{"formula": "gamma-Ni31Si12", "lab value": "Ni31Si12 (P321): Young's modulus = 177 GPa (average in polycrystalline thin film)", "xc": "revPBE+D3", "isotropic shear modulus [GPa]": 83.3, "isotropic Young's modulus [GPa]": 223, "isotropic Poisson's ratio": 0.337, "elastic constant C11 [GPa]": 356, "elastic constant C12 [GPa]": 182, "elastic constant C13 [GPa]": 157}
{"formula": "WMnO4", "sg": "P2/c, monoclinic", "lab value": "bulk modulus = 131 GPa (single crystal, high-pressure single-crystal diffraction of Macavei and Schulz)", "xc": "r2SCAN+D3, under hydrostatic pressure", "remark": "D3 may have made this false", "bulk modulus [GPa]": 142}
{"formula": "spinel Fe2GeO4", "lab value": "optical gap = 2.3 eV (spinel, single crystal, approximate, optical absorption edge)", "xc": "r2SCAN meta-GGA", "theoretical band gap [eV]": 0.0}
{"formula": "hexagonal ReB2", "lab value": "Debye temperature = 731 K (hexagonal ReB2 type, 295 K, from elastic constants, resonant ultrasound spectroscopy)", "xc": "RPBE", "longitudinal speed of sound [km/s]": 7.43, "transverse speed of sound [km/s]": 4.64, "Debye temperature [K]": 720}
{"formula": "α-quartz-type GaAsO4", "sg": "P3121", "lab value": "C11 = 59.32 GPa (single crystal, Brillouin spectroscopy), C12 = 21.1 GPa (single crystal, Brillouin spectroscopy)", "xc": "r2SCAN+rVV10", "isotropic shear modulus [GPa]": 22.5, "isotropic Young's modulus [GPa]": 56.9, "isotropic Poisson's ratio": 0.265, "elastic constant C11 [GPa]": 57.0, "elastic constant C12 [GPa]": 25.3, "elastic constant C13 [GPa]": 26.0}
{"formula": "D023 HfAl3", "sg": "I4/mmm", "lab value": "a = 3.988, c = 17.14 Å (powder X-ray diffraction)", "xc": "r2SCAN meta-GGA", "lattice constant a [Å]": 3.974, "lattice constant c [Å]": 17.070}
{"formula": "PdMn", "sg": "Pm-3m, cubic", "lab value": "PdMn (CuAuI type, P4/mmm): ordered moment = 4.4 μB (for Mn, 298 K, neutron diffraction)", "xc": "rev-vdW-DF2", "spin moment of Mn [μB]": 3.70}
{"formula": "antifluorite K2O", "lab value": "formation enthalpy = -363 kJ/mol (cubic)", "xc": "PBE0", "formation energy [eV per atom]": -1.0}